Simulation summary

When BaNi₂As₂ in #12 (-1% equibiaxial strain in (001)) is calculated with CHGNet 0.3.0 (machine-learned potential), the atomic volume is 20.3 Å³/atom. When TaWGe in P3m1 is calculated with DFT (PBE), the atomic volume is 17.6 Å³/atom. We ran DFT (PBE) on NbIr3 in Pm-3m and found that its atomic volume is 15.1 Å³/atom. As measured, it has a volume of 14.72 Å³/atom (diffraction). We ran PET-MAD-S 1.6 (machine-learned potential) on ScInGa₂O₆ in #164 (-1% equibiaxial strain in (0001)) and found that its atomic volume is 11.1 Å³/atom. When La₂ScTi in #25 is calculated with PET-OMat-S (machine-learned potential), the atomic volume is 27.9 Å³/atom. When lead telluride in #194 is calculated with PET-OMAD-S (machine-learned potential), the atomic volume is 41.4 Å³/atom. In the lab, PbTe (Fm-3m) shows a volume of 33.73 Å³/atom (diffraction). When W₂TiRuO₈ in #10 (+3% equibiaxial strain in (001)) is calculated with DFT (PBE), the atomic volume is 11.3 Å³/atom. We ran MACE-MPA-0 (machine-learned potential) on rutile tin dioxide in #136 and found that its atomic volume is 12.5 Å³/atom. When it is measured, the volume is 11.92 Å³/atom (diffraction). We ran r2SCAN+D3(BJ)-ATM on Ti₃ReS₅Se₃ in #156 and found that its atomic volume is 20.1 Å³/atom. We ran DFT-LDA on Ta₂NbPS₁₀ in #25 (under 1 GPa) (remark: doubtful: the cell's symmetry or starting geometry may have kept it from a lower structure) and found that its atomic volume is 20.7 Å³/atom. When yttrium orthoaluminate in #140 is calculated with MACE-MPA-0 (machine-learned potential), the atomic volume is 10.3 Å³/atom. Experimentally, YAlO3 (P63/mmc) has a volume of 12.34 Å³/atom (diffraction). When CuAu-ordered GaAlN2 in P-4m2 is calculated with PET-OMAD-S (machine-learned potential), the atomic volume is 10.9 Å³/atom. We ran DFT (PBE) on ordered Hf₀.₇₅Ti₀.₂₅N in #65 (+2% equibiaxial strain in (100)) and found that its atomic volume is 11.5 Å³/atom. When Zr3Ge2SiN8 in Pm is calculated with r2SCAN meta-GGA, the atomic volume is 14.4 Å³/atom. When Ca₂MnNiO₆ in #123 is calculated with PET-OMat-S (machine-learned potential), the atomic volume is 11.1 Å³/atom. When PbZrO2Se in P4/mmm is calculated with r2SCAN meta-GGA, the atomic volume is 19.0 Å³/atom.